Computed values

Task: estimate the hybrid DFT (HSE06) result for Sn_Ga (site 1 of 2) in Ga₄GeN₆Zn (Cm, monoclinic) (substituted fraction x = 1/12).
Answer: theoretical max. energy gap near E_F 2.091 eV and theoretical HOMO-LUMO gap 0.000 eV

Task: estimate the SevenNet-l3i5 (machine-learned potential) result for CuNi₄Pt₄ (I4/mmm, tetragonal).
Answer: bulk elastic modulus 197 GPa

Task: estimate the GAM result for the (100) surface of GaAl4P2As3 (I-4m2) (7.9 Å film) (remark: doubtful: it includes the strain energy of another functional's geometry).
Answer: surface energy 0.67 J m-2

Q: What does hybrid DFT (HSE06) give for CuSScSe₂Sr (110) (Cmcm, orthorhombic) (film 11.2 angstroms in thickness)?
A: The E_vac − E_CBM is 3.25 eV.

Task: estimate the hybrid DFT (HSE06) result for Ru₄V₃Zn (112̄0) (R3̄m, rhombohedral) (film 8.4 angstroms in thickness).
Answer: density of states N(E) averaged over approximately E_F ± 0.2 eV 0.455 states/eV per atom

Q: What does DFT (r2SCAN) give for In₂IrMg₄Pt (112̄0) (P6̄m2, hexagonal) (film 11.5 angstroms in thickness)?
A: The work function is 4.25 eV.

Task: estimate the hybrid DFT (HSE06) result for Co₄MnNi₈ (C2/m, monoclinic).
Answer: magnetization M 1.34 μB/atom

Task: estimate the DFT (r2SCAN) result for AgCu₆ (I4/mmm, tetragonal).
Answer: unit-cell parameter a 2.655 Å and cell length c 24.47 Å

Q: What does GW (G0W0 from PBE) give for Ge₆SSe₃Te₂ (P3m1, trigonal)?
A: The theoretical max. energy gap near E_F is 0.503 eV and the theoretical HOMO-LUMO gap is 0.503 eV.

Q: What does DFT (r2SCAN) give for AsBi₂La₄N₂ (C2/m, monoclinic)?
A: The E_form is -1.38 eV per atom.

Task: estimate the HISS result for a (101)-oriented film of FIRb (~8 Å thick, indexed on the ordered crystal's axes, outermost Rb replaced by Cs).
Answer: E_vac − E_CBM 1.79 eV

Task: estimate the r2SCAN+rVV10 result for Mn substituting for Cu in YCuBC (P4/nmm) (1 in 8) (remark: doubtful: it includes the strain energy of another functional's geometry).
Answer: substitutional energy 0.35 eV

Q: What does DFT (LDA) give for Pb_Bi in BiF₆Ni (R3̄, rhombohedral) (substituted fraction x = 1/4)?
A: The density of states N(E) averaged over approximately E_F ± 0.4 eV is 0.425 states/eV per atom, the near-E_F spin polarization is -11.87 % and the largest single-site spin moment (m_max) is 1.088 Bohr magnetons.

Task: estimate the PBEsol+DMFT result for Mn_Ge× in Ba₃Ge₂MnO₈ (P3̄m1, trigonal) (28 atoms per supercell).
Answer: largest screened d-shell local moment in the paramagnetic phase 4.834 Bohr magnetons and instantaneous d-shell moment (maximum over sites) 4.850 Bohr magnetons

Task: estimate the HSEsol result for CrNi₅Zn₄ (110) (P4/mmm, tetragonal) (film 5.5 angstroms in thickness).
Answer: magnetization M 0.46 μB/atom

Q: What does mBEEF give for Hg substituting for Ga (site 2 of 6) in a sheet of Ga6Te5Se (1 in 18) (remark: doubtful: it includes the strain energy of another functional's geometry)?
A: The substitutional energy is 1.22 eV.

Q: What does r2SCAN+D3(BJ)-ATM give for CuInY (P6̄2m, hexagonal)?
A: The volume per atom is 20.7 Å^3/atom.

Q: What does BEEF-vdW give for C_N (next to 3 W and 3 Y) in N₂WY (Pnma, orthorhombic) (substituted fraction x = 1/16)?
A: The theoretical HOMO-LUMO gap is 0.000 eV.

Task: estimate the DFT (r2SCAN) result for the (11-20) surface of FrOsF6 (R-3) (8.1 Å film).
Answer: E_vac − E_CBM 5.11 eV

Task: estimate the DFT-PBEsol result for tetragonal zircon bismuth vanadate (I4₁/amd, tetragonal).
Answer: G_H 36.96 GPa, E_VRH 100.7 GPa, elastic tensor component C11 198.7 GPa, elastic tensor component C12 44.57 GPa, elastic tensor component C13 89.13 GPa and elastic tensor component C33 284.9 GPa

Q: What does r2SCAN+rVV10 give for Fe₃Ge₂Mn₃ (P6̄m2, hexagonal)?
A: The density of states N(E) averaged over approximately E_F ± 0.4 eV is 0.726 states/eV per atom, the near-E_F spin polarization is -33.94 % and the largest single-site spin moment (m_max) is 3.412 Bohr magnetons.

Task: estimate the MACE-MPA-0 (machine-learned potential) result for As₂AuIn (C2/m, monoclinic).
Answer: G_H 18.15 GPa, E_VRH 48.11 GPa, Hill-averaged Poisson ratio 0.326, longitudinal sound speed in the polycrystalline material 2.923 km s⁻¹, S-wave velocity of the polycrystalline material 1.487 km s⁻¹ and elastic-constant Debye temperature T_D 173.6 K

Task: estimate the DFT (r2SCAN) result for Sn_In in AuInPtSr (R3m, rhombohedral) (substituted fraction x = 1/8) (remark: doubtful: the average over energy may be far from the value at the Fermi level itself, and can even change the other way).
Answer: density of states N(E) averaged over approximately E_F ± 0.4 eV 0.390 states/eV per atom

Q: What does DFT (r2SCAN) give for Cl substituting for S in CdHg3STe3 (Amm2) (1 in 4)?
A: The unit-cell parameter a is 4.552 Å, the length of lattice vector b is 9.194 Å, the cell length c is 12.93 Å, the average bond length at the dopant site (4 nearest neighbors) is 3.103 Å and the change in average atomic volume is 2.855 %.

Task: estimate the mBEEF result for Ti2Se3 (R-3) (remark: doubtful: it includes the strain energy of another functional's geometry).
Answer: E_form -1.19 eV per atom

Task: estimate the DFT (r2SCAN) result for Vac_P× (3-fold site) in Ni₁₂P₇Sc₂ (P6̄, hexagonal) (42 atoms per supercell).
Answer: density of states N(E) averaged over approximately E_F ± 0.4 eV 0.539 states/eV per atom

Q: What does vdW-DF3-opt1 give for Ag₄AlCdIn₂La₂ (P4mm, tetragonal)?
A: The E_form is -0.29 eV per atom.

Task: estimate the hybrid DFT (HSE06) result for C substituting for N (site 3 of 5) in InGa5N5Sb (P3m1) (1 in 15).
Answer: substitutional energy 2.82 eV

Task: estimate the rev-vdW-DF2 result for Pt₂S₃Se₃V (Cm, monoclinic).
Answer: density of states N(E) averaged over approximately E_F ± 0.2 eV 0.259 states/eV per atom, near-E_F spin polarization 81.72 % and largest single-site spin moment (m_max) 1.087 Bohr magnetons

Q: What does BEEF-vdW give for Ti_Pt× (site 1 of 4) in Pd₂Pt₉Ti (P4/mmm, tetragonal) (relative to the pure elements, supercell of 24 atoms) (remark: doubtful: it includes the strain energy of another functional's geometry)?
A: The formation energy is -1.00 eV.

Q: What does DFT-PBEsol give for As_O in anticotunnite lithium oxide (substituted fraction x = 1/16)?
A: The theoretical max. energy gap near E_F is 3.569 eV and the theoretical HOMO-LUMO gap is 0.361 eV.
In experiments on undoped Li2O (Fm-3m), the band gap is 8.0 eV.

Q: What does HISS give for CoGeIrTi (100) (I4̄m2, tetragonal) (film 9.6 angstroms in thickness) (remark: doubtful)?
A: The work function is 4.14 eV.